Benchmark for ZrCr5P3 (P21/m)

Volume. Calculations give 13.31 Å³/atom with r2SCAN. In the lab it is 13.13 Å³/atom (293 K, diffraction).